First-principles data

When AgZnCoF6 [Cc] is calculated with HSE06, the calculated least direct gap is 1.86 eV.

We ran HSE06 on monoclinic GdO6RuSr2 [C2/m, No. 12] and found that its calculated least direct gap is 2.48 eV.

When monoclinic yttrium hydroxysulfate (Y(SO4)(OH)) [P21/c, No. 14] is calculated with HSE06, the calculated least direct gap is 7.56 eV and the calculated band gap with spin-orbit coupling is 7.56 eV.

We ran HSE06 on tetragonal HfP2S8 [P-4n2, No. 118] and found that its calculated least direct gap is 2.49 eV, its calculated band gap with spin-orbit coupling is 2.48 eV and its calculated least direct gap with spin-orbit coupling is 2.48 eV.

We ran r²SCAN+U on tetragonal BaCu2O4Sr [P4/mmm, No. 123] and found that its calculated least direct gap is 1.19 eV.

Experimentally, W0.5Mo0.5Se2 (monolayer, P63/mmc) has an optical gap of 1.65 eV (monolayer, 12 K, photoluminescence). Experimentally, W0.5Mo0.5Se2 (alloy, P63/mmc) has a smallest direct gap of 1.56 eV (optical absorption at room temperature). When trigonal ordered W0.5Mo0.5Se2 [P-3m1, No. 164] is calculated with HSE06, the calculated least direct gap is 1.65 eV, the calculated band gap with spin-orbit coupling is 1.31 eV and the calculated least direct gap with spin-orbit coupling is 1.38 eV.

We ran GW (G₀W₀@r²SCAN) on triclinic B2O16PdS4 [P-1, No. 2] and found that its calculated least direct gap is 4.82 eV, its quasiparticle weight at valence top is 0.78, its quasiparticle weight at conduction bottom is 0.78, its calculated band gap with spin-orbit coupling is 4.79 eV and its calculated least direct gap with spin-orbit coupling is 4.79 eV.

We ran HSE06 on rhombohedral BaO12Pu3Rb2 [R-3m, No. 166] and found that its calculated least direct gap is 2.83 eV.

When orthorhombic AgI3K2 [Pnma, No. 62] is calculated with HSE06, the calculated least direct gap is 3.75 eV, the calculated band gap with spin-orbit coupling is 3.48 eV and the calculated least direct gap with spin-orbit coupling is 3.48 eV.

When rhombohedral O12Pm6W [R-3, No. 148] is calculated with HSE06 (remark: 4f levels left out), the calculated least direct gap is 4.46 eV, the calculated band gap with spin-orbit coupling is 4.28 eV and the calculated least direct gap with spin-orbit coupling is 4.33 eV.

When orthorhombic CdRbSe3Sm [Cmcm, No. 63] is calculated with HSE06 (remark: 4f levels left out), the calculated least direct gap is 2.93 eV.

When rhombohedral Ag2Cl6SnZn [R3, No. 146] is calculated with HSE06, the calculated least direct gap is 4.02 eV, the calculated band gap with spin-orbit coupling is 3.68 eV and the calculated least direct gap with spin-orbit coupling is 3.98 eV.

When orthorhombic Ag5Br8Cr [Cmmm, No. 65] is calculated with HSE06, the calculated least direct gap is 1.74 eV.

When triclinic C20H32Ag2N6O6P2 [P-1, No. 2] is calculated with HSE06, the calculated least direct gap is 3.58 eV and the calculated band gap with spin-orbit coupling is 3.58 eV.

When SrFe2F6 [C2/m] is calculated with HSE06, the calculated least direct gap is 3.86 eV.

When rhombohedral Cl6MgRb4 [R-3c, No. 167] is calculated with HSE06, the calculated least direct gap is 6.26 eV and the calculated band gap with spin-orbit coupling is 6.22 eV.